{"formula": "ordered Sn0.5Ge0.5Se", "case": "freestanding sheet", "xc": "rev-vdW-DF2", "calculated energy band gap [eV]": 0.8}
{"formula": "ordered In0.25Al0.5Ga0.25As0.5Sb0.5", "sg": "Pm", "xc": "RPBE", "calculated energy band gap [eV]": 0.2}
{"formula": "In2AlP2As", "sg": "Cm", "case": "(010) face, 8.2 Å film", "xc": "PBEsol", "calculated energy band gap [eV]": 1.2}
{"formula": "yttrium oxide (Y2O3)", "sg": "R-3c", "case": "(0001) face, 10.0 Å film", "xc": "PBEsol", "calculated energy band gap [eV]": 2.4, "experimental value": "bulk Y2O3 (bixbyite, Ia-3): band gap 5.5 eV"}
{"formula": "Mo", "case": "(111)-cut slab, about 8 Å thick, with Fe for the outermost Mo", "xc": "AM05", "calculated energy band gap [eV]": 0.0}
{"formula": "ordered In0.5Al0.5N", "sg": "R-3m", "xc": "HSE06@PBE", "calculated energy band gap [eV]": 2.7, "experimental value": "In0.5Al0.5N (alloy, wurtzite, P63mc): optical gap 2.56 eV (film, sputtered on sapphire, degenerate n-type 10^20-10^21 cm-3, Burstein-Moss shifted)"}
{"formula": "15R-ZnS", "case": "(11-20) face, 3.8 Å film", "xc": "LDA", "calculated energy band gap [eV]": 3.0, "experimental value": "bulk ZnS (phase not stated): band gap 3.54 eV (300 K, direct)"}
{"formula": "indium gallium arsenide (InGa2As3)", "sg": "I-4m2", "xc": "HSE03", "calculated energy band gap [eV]": 0.7}
{"formula": "trirutile MgTa2O6", "case": "(001) face, 9.2 Å film", "xc": "HSE06@PBE", "calculated energy band gap [eV]": 4.6, "experimental value": "MgTa2O6 (P42/mnm): optical gap 4.28 eV (at an unstated temperature, from the absorption edge in transmission, on a single crystal)"}
{"formula": "ordered Ga0.5Al0.5P0.5Sb0.5", "sg": "P3m1", "case": "(11-20) face, 4.1 Å film", "xc": "HSE06", "calculated energy band gap [eV]": 2.3}
{"formula": "cobalt silicide (CoSi2)", "case": "(110)-cut slab, about 9 Å thick, with Ti for the outermost Si", "xc": "PBEsol", "calculated energy band gap [eV]": 0.0}
{"formula": "ordered Ba0.5Sr0.5FCl", "sg": "Imma", "case": "(110) face, 4.3 Å film", "xc": "HSE06@PBE", "calculated energy band gap [eV]": 6.8}
{"formula": "ordered Cd0.2Zn0.8Te", "sg": "R3m", "case": "(11-20) face, 6.5 Å film", "xc": "LDA", "calculated energy band gap [eV]": 1.8}
{"formula": "BiSbSTe2", "sg": "R3m", "xc": "r²SCAN+D3(BJ)", "calculated energy band gap [eV]": 0.5}
{"formula": "LaNi2SiGe", "sg": "I4mm", "case": "(110) surface, 4.1 Å film", "xc": "LDA", "calculated energy band gap [eV]": 0.0}
{"formula": "Rb2SbCl6", "sg": "Fm-3m", "case": "(111) face, 17.5 Å film", "xc": "PBE", "calculated energy band gap [eV]": 0.0}